Computed values

Within r2SCANh, BaY2(TeO3)4 in P-1, No. 2 is found to have an atomic volume of 18.6 Å^3/atom.
Within Boltzmann equation in the hybrid HSE06, MgBe2Te3 in Cc (temperature: 300) is found to have a direction-averaged lattice thermal conductivity κ_lat at 300 K from the HSE06 phonon BTE of 16.18 W/(m K), a smallest eigenvalue of κ_lat (HSE06, phonon BTE, T = 300 K) of 15.44 W/(m K), a ratio of κL along the most conductive direction to that along the least conductive at 300 K (Boltzmann transport, HSE06) of 1.08 and an avg. phonon linewidth/frequency (300 K, BTE, HSE06) of 0.51 %.
In4GeS4 in Pa-3, No. 205 was studied in DFT (r2SCAN), where its ΔHf equals -0.64 eV per atom.
Cd2GeSe4 in I-4 was studied in DD-RSH-CAM with spin-orbit coupling, where its calculated electronic band gap equals 2.14 eV.
Within DFT (r2SCAN), Ca2Hf7O16 in R-3, No. 148 is found to have a BTE-calculated LTC along the a axis at 300 K using r2SCAN of 4.74 W/(m K), a κph(300 K) parallel to b from the Peierls–Boltzmann equation at the r²SCAN level of 4.74 W/(m K), a lattice thermal conductivity along the c axis at 300 K (BTE, r2SCAN) of 4.77 W/(m K), a mean free path above which phonons carry half of the heat at 300 K (Boltzmann transport, r²SCAN) of 40.6 nm, an average lattice thermal conductivity κL at 300 K without isotope scattering (Boltzmann transport equation, r2SCAN) of 4.75 W/(m K) and a four-phonon (4ph) share of scattering among the phonons responsible for heat transport at 300 K from the Peierls–Boltzmann equation in r2SCAN of 4.3 %.
La9ErO15 in P1 was studied in hybrid DFT (HSE06) (remark: 4f levels left out), where its calculated electronic band gap equals 5.32 eV.
Pb2MoO5 in C2/m was studied in DD-r2SCANH with spin-orbit coupling, where its calculated electronic band gap equals 4.52 eV. Measurements on it find a band gap of 4.25 eV (single crystal, optical absorption edge).
RhSi2 in Fm-3m, No. 225 was studied in isotropic Eliashberg theory in PBEsol, where its superconducting critical temperature Tc from the isotropic Eliashberg equations equals 4.3 K.